1. trigonal In4NAs3 (space group P3m1): DFT (PBEsol) elastic constant C33 123.1 GPa, elastic constant C44 21.28 GPa, Poisson's ratio (Hill average) 0.334, Vickers hardness (empirical estimate) 3.557 GPa, longitudinal speed of sound in a polycrystal 4.016 km/s, transverse speed of sound in a polycrystal 2.006 km/s
2. trigonal CoTeBr (space group P3m1): vdW-DF2 elastic constant C33 23.82 GPa, elastic constant C44 3.98 GPa, Poisson's ratio (Hill average) 0.298
3. Ba2NiAg3Si2 (space group P3m1): r2SCAN meta-GGA elastic constant C33 87.96 GPa, elastic constant C44 13.66 GPa, Poisson's ratio (Hill average) 0.328, longitudinal speed of sound in a polycrystal 3.733 km/s, transverse speed of sound in a polycrystal 1.890 km/s, elastic Debye temperature 219.1 K
4. trigonal francium titanium hydride (Fr2TiH6) (space group P-3m1), in the unit cell of Fr2HfH6: r2SCAN meta-GGA elastic constant C33 12.63 GPa, elastic constant C44 6.25 GPa, Poisson's ratio (Hill average) 0.235, longitudinal speed of sound in a polycrystal 2.050 km/s, transverse speed of sound in a polycrystal 1.207 km/s, elastic Debye temperature 144.7 K
5. tetragonal yttrium lutetium antimonide (YLuSb) (space group P4/nmm), in the unit cell of YScSb: r2SCAN meta-GGA elastic constant C33 193.1 GPa, elastic constant C44 41.95 GPa, Poisson's ratio (Hill average) 0.267, longitudinal speed of sound in a polycrystal 4.283 km/s, transverse speed of sound in a polycrystal 2.415 km/s, elastic Debye temperature 271.1 K
6. Co4CdIn3 (space group P4/mmm): HSE06 hybrid DFT elastic constant C33 225.6 GPa, elastic constant C44 93.11 GPa, Poisson's ratio (Hill average) 0.270, longitudinal speed of sound in a polycrystal 5.043 km/s, transverse speed of sound in a polycrystal 2.831 km/s, elastic Debye temperature 383.9 K
7. rhombohedral calcium hafnium chloride (CaHfCl6) (space group R-3): DFT (PBEsol) elastic constant C33 35.29 GPa, elastic constant C44 17.64 GPa, Poisson's ratio (Hill average) 0.202, longitudinal speed of sound in a polycrystal 3.022 km/s, transverse speed of sound in a polycrystal 1.847 km/s, elastic Debye temperature 204.2 K
8. hexagonal WC (space group P-6m2): DFT (PBEsol) elastic constant C33 987.9 GPa, elastic constant C44 320.6 GPa, Poisson's ratio (Hill average) 0.209, longitudinal speed of sound in a polycrystal 7.151 km/s, transverse speed of sound in a polycrystal 4.340 km/s, elastic Debye temperature 655.8 K [experiment: C33 972 GPa (single crystal, ultrasonic pulse-echo), C44 328 GPa (single crystal), Poisson's ratio 0.21 (ceramic, typical value), longitudinal speed of sound 7060 m/s (ceramic, hot-pressed armor-grade), transverse speed of sound 4.18 km/s (ultrasonic), Debye temperature 617 K (from elastic constants, per gram-atom basis, average or preferred value)]
9. trigonal sodium calcium lanthanum bromide (NaCaLaBr6) (space group P3): DFT (PBEsol) elastic constant C33 48.73 GPa, elastic constant C44 21.64 GPa, Poisson's ratio (Hill average) 0.313, longitudinal speed of sound in a polycrystal 3.468 km/s, transverse speed of sound in a polycrystal 1.809 km/s, elastic Debye temperature 200.4 K
10. hexagonal scandium oxide (Sc2O3) (space group P63/mmc), in the unit cell of Ga2O3: LC-ωPBE elastic constant C33 499.1 GPa, elastic constant C44 71.16 GPa, Poisson's ratio (Hill average) 0.411, longitudinal speed of sound in a polycrystal 10.14 km/s, transverse speed of sound in a polycrystal 3.936 km/s, elastic Debye temperature 616.2 K [experiment: Sc2O3 (Ia-3): longitudinal speed of sound 8.8 km/s (at room temperature, by ultrasonic pulse-echo, on a polycrystal); unstrained Sc2O3 (Ia-3): Poisson's ratio 0.288 (polycrystal, 99.8% dense, ultrasonic pulse-echo), transverse speed of sound 4.801 km/s (polycrystal, 99.8% dense, ultrasonic pulse-echo)]
11. tetragonal YCdAsO (space group P4/nmm), in the unit cell of YZnAsO: r2SCAN meta-GGA elastic constant C33 152.3 GPa, elastic constant C44 44.22 GPa, Poisson's ratio (Hill average) 0.297, longitudinal speed of sound in a polycrystal 5.183 km/s, transverse speed of sound in a polycrystal 2.782 km/s, elastic Debye temperature 358.1 K
12. rhombohedral barium tin oxide (BaSnO3) (space group R-3): AM05 elastic constant C33 120.7 GPa, elastic constant C44 33.78 GPa, Poisson's ratio (Hill average) 0.327, longitudinal speed of sound in a polycrystal 4.846 km/s, transverse speed of sound in a polycrystal 2.454 km/s, elastic Debye temperature 321.9 K [experiment: BaSnO3 (cubic perovskite, Pm-3m): transverse speed of sound 3333 m/s; BaSnO3 (cubic, Pm-3m): Poisson's ratio 0.22 (ceramic, 298 K, about 95% dense, derived from measured E and G), longitudinal speed of sound 6373 m/s, or 6.373 km/s (ceramic, ultrasonic pulse-echo), Debye temperature 497 K (single crystal, calorimetric)]
13. rhombohedral KSbF6 (space group R-3): DFT (PBEsol) elastic constant C33 24.68 GPa, elastic constant C44 6.50 GPa, Poisson's ratio (Hill average) 0.295, longitudinal speed of sound in a polycrystal 2.471 km/s, transverse speed of sound in a polycrystal 1.332 km/s, elastic Debye temperature 177.0 K
14. tetragonal Ag8Ga intermetallic (space group I4/mmm): DFT (PBEsol) elastic constant C33 138.0 GPa, elastic constant C44 45.33 GPa, Poisson's ratio (Hill average) 0.386, longitudinal speed of sound in a polycrystal 3.855 km/s, transverse speed of sound in a polycrystal 1.664 km/s, elastic Debye temperature 219.7 K
15. W3Te4 (space group P63/m): DFT-LDA elastic constant C33 155.1 GPa, elastic constant C44 62.34 GPa, Poisson's ratio (Hill average) 0.227, longitudinal speed of sound in a polycrystal 3.586 km/s, transverse speed of sound in a polycrystal 2.131 km/s, elastic Debye temperature 247.6 K
16. rhombohedral PbTl2Se2O8 (space group R-3m): HSE06 hybrid DFT elastic constant C33 24.93 GPa, elastic constant C44 7.50 GPa, Poisson's ratio (Hill average) 0.350, longitudinal speed of sound in a polycrystal 2.144 km/s, transverse speed of sound in a polycrystal 1.029 km/s, elastic Debye temperature 133.1 K
17. tetragonal Ta3V3In2 intermetallic (space group I4mm): r2SCAN meta-GGA elastic constant C33 222.4 GPa, elastic constant C44 92.31 GPa, Poisson's ratio (Hill average) 0.280, longitudinal speed of sound in a polycrystal 4.826 km/s, transverse speed of sound in a polycrystal 2.667 km/s, elastic Debye temperature 343.4 K
18. tetragonal W5Rh intermetallic (space group P4/mmm): DFT (PBEsol) elastic constant C33 384.3 GPa, elastic constant C44 124.0 GPa, Poisson's ratio (Hill average) 0.357, longitudinal speed of sound in a polycrystal 4.905 km/s, transverse speed of sound in a polycrystal 2.316 km/s, elastic Debye temperature 311.6 K
19. rhombohedral RbBrF2 (space group R-3m), in the unit cell of CsBrF2: vdW-DF-cx elastic constant C33 15.87 GPa, elastic constant C44 0.58 GPa, Poisson's ratio (Hill average) 0.374
20. tetragonal Ir5Au intermetallic (space group P4/mmm): optPBE-vdW elastic constant C33 376.2 GPa, elastic constant C44 119.0 GPa, Poisson's ratio (Hill average) 0.299, longitudinal speed of sound in a polycrystal 4.608 km/s, transverse speed of sound in a polycrystal 2.468 km/s, elastic Debye temperature 330.6 K
21. rhombohedral Y3AsO6 (space group R-3): DFT (PBEsol) elastic constant C33 192.5 GPa, elastic constant C44 54.88 GPa, Poisson's ratio (Hill average) 0.326, longitudinal speed of sound in a polycrystal 6.622 km/s, transverse speed of sound in a polycrystal 3.363 km/s, elastic Debye temperature 464.5 K
22. TaMoSi2C4 (space group P3m1): r2SCAN meta-GGA elastic constant C33 395.8 GPa, elastic constant C44 59.86 GPa, Poisson's ratio (Hill average) 0.309, longitudinal speed of sound in a polycrystal 7.173 km/s, transverse speed of sound in a polycrystal 3.768 km/s, elastic Debye temperature 548.5 K
23. rhombohedral CdAlSbSe (space group R3m): vdW-DF-cx elastic constant C33 94.62 GPa, elastic constant C44 17.32 GPa, Poisson's ratio (Hill average) 0.320, longitudinal speed of sound in a polycrystal 4.051 km/s, transverse speed of sound in a polycrystal 2.086 km/s, elastic Debye temperature 225.9 K
24. trigonal cadmium mercury zinc telluride (CdHgZnTe3) (space group P3m1): DFT-LDA elastic constant C33 93.30 GPa, elastic constant C44 14.54 GPa, Poisson's ratio (Hill average) 0.360, longitudinal speed of sound in a polycrystal 3.391 km/s, transverse speed of sound in a polycrystal 1.585 km/s, elastic Debye temperature 169.7 K